DFT results

tetragonal ZnH<sub>2</sub> (space group #136); r2SCAN meta-GGA; mass density 4.402 g/cm³; mean nearest-neighbour distance 1.823 angstrom; lattice constant a 4.330 angstrom; c 2.711 angstrom; average nearest-neighbor distance at the 6-coordinate Zn site 1.832 angstrom
monoclinic Cr<sub>4</sub>CP<sub>3</sub> (space group #5), under 12 GPa; r2SCAN meta-GGA; density of states within about 0.4 eV of the Fermi energy 0.566 states/eV per atom
PbHfSe3 (space group Amm2); SCAN; calculated direct gap E<sub>g</sub>,dir 1.357 eV
tetragonal YPdSb<sub>2</sub> (space group #129); r2SCAN meta-GGA; ΔH<sub>f</sub> -0.88 eV per atom
tetragonal HfTaZr<sub>2</sub>Ge<sub>2</sub> (space group #99); DFT-LDA; calculated band gap E<sub>g</sub> 0.00 eV
monoclinic MgPb<sub>3</sub>TeSe<sub>3</sub> (space group #6); PET-OMAD-S (machine-learned potential) (remark: without LO-TO splitting); ω<sub>max</sub>(Γ) 191 cm-1
β′-TaRu, biaxially strained by +1% in the (100) plane; GGA-PBEsol; cell volume per atom 15.7 Å3/atom [lab value: unstrained TaRu (P4/mmm): volume = 15.96 Å³/atom (diffraction)]
triclinic C<sub>40</sub>H<sub>24</sub>S<sub>2</sub> (space group #2), under 2 GPa; rVV10; electron effective mass 0.57 m_0
Mo2Al3 (space group I4/mmm), +2.4% biaxial strain in the (001) plane, other dimensions held; GGA-PBEsol; density of states within about 0.2 eV of the Fermi energy 0.524 states/eV per atom; strain energy 16.86 meV/atom; average in-plane stress (tensile positive) 7.058 GPa
trigonal ZrHfGaC (space group #156), keeping the ZrNbGaC lattice; r2SCAN meta-GGA; mean nearest-neighbour distance 2.401 angstrom; average nearest-neighbor distance at the 3-coordinate Hf site 2.226 angstrom
trigonal Mo<sub>2</sub>Sn<sub>2</sub>S<sub>7</sub>Se (space group #156), under 1 GPa; rVV10; cell volume per atom 20.8 Å3/atom
monoclinic C<sub>6</sub>H<sub>4</sub>N<sub>2</sub>O<sub>4</sub> (space group #14); r2SCAN+D4 (remark: doubtful); directional harmonic mean hole mass ⟨1/m<sub>h</sub>*⟩⁻¹ 4.870 m_0